Calculated properties

| Formula | Space group | System | Method | Remark | Theoretical lowest direct bandgap [eV] | lab value |
|---|---|---|---|---|---|---|
| antiperovskite Na₃OI | - | - | HSE06@PBE | - | 3.479 | - |
| rhombohedral perovskite NbKO₃ | - | - | GW (G0W0@LDA) | - | 4.744 | - |
| GeZr₄O₁₀ | I4/mmm, #139 | P = 4 GPa | r²SCAN+rVV10 | - | 0.913 | - |
| TaBiSn₂O₆ | Fm-3m, #225 | - | DFT (LDA) | doubtful: the gap is so narrow that the bands may be crossed or inverted | 0.479 | - |
| AsSbSeTe₂ | Cm, #8 | - | hybrid DFT (HSE06) | - | 0.220 | - |
| AlGaIn₂O₆ | R3, #146 | (11-20) in-plane biaxial strain of +3% | HSE06@PBE | - | 3.492 | - |
| K2NaGaP2 | Ibam | -1.5% uniaxial strain along [010] | HSE06@PBE | - | 2.049 | - |
| Al₃Sc₂BN₆ | P3m1, #156 | - | hybrid DFT (HSE06) | - | 3.675 | - |
| fergusonite NbLaO₄ | - | - | DFT-PBEsol | - | 3.784 | band gap = 4.35 eV (monoclinic fergusonite, powder, UV-vis diffuse reflectance) |
| ordered Hf₀.₅Zr₀.₅O₂ | P-4m2, #115 | (001) in-plane biaxial strain of -0.75% | GW (G0W0@PBE) | - | 6.011 | - |
| ordered Ge₀.₁Si₀.₉ | R3m, #160 | under uniaxial strain of +2% in the [1-100] direction | GFN1-xTB (tight binding) | - | 1.063 | - |
| PbSnCs₂Cl₆ | P4/mmm, #123 | (001) in-plane biaxial strain of +2% | DFT (r2SCAN) | - | 1.498 | - |
| AlN | - | (11-20) in-plane biaxial strain of -4.5% | GW (G0W0@PBE) | - | 6.030 | unstrained AlN (hexagonal, P63mc): band gap = 6.0 eV |
| TiPbO₂S | P4/mmm, #123 | with the lattice vectors of PbHfO₂S | PW91 | - | 0.668 | - |
| PtZrSSe₃ | Pm, #6 | - | HSE06@PBE | - | 1.232 | - |
| SnHfS₃Se | P3m1, #156 | under uniaxial strain of -1.2% in the [1-100] direction | hybrid DFT (HSE06) | - | 2.267 | - |
| AlGa₅P₆ | Cm, #8 | - | DFT-PBE | - | 1.366 | - |
| Al₂GaN₃ | P3m1, #156 | shear strain of +3% between the [11-20] and [1-100] directions | DFT-PBE | - | 2.632 | Al2GaN3 (alloy, P63mc): band gap = 4.87 eV (film, optical transmittance and reflectance) |
| ordered MoS₀.₅Se₁.₅ | - | two-dimensional crystal, biaxial strain ε_∥ = +1.5% | PBE0@PBE | - | 2.507 | - |
| Al₃Ga₂BP₆ | P3m1, #156 | - | PBE0@PBE | - | 2.089 | - |
| MgNaAs | P4/nmm, #129 | (001) in-plane biaxial strain of -1.5% | PBE0 | - | 2.492 | - |
| AlYN₂ | C2, #5 | - | HSE06@PBE | - | 3.320 | - |
| HgCd₆PbSe₈ | Pm, #6 | (001) plane strained biaxially by +1.5%, remaining dimensions unchanged | HSE06@PBE | - | 1.471 | - |
| Janus SnSSe | P3m1, #156 | P = 2 GPa | PBE+D3(BJ) | - | 1.099 | - |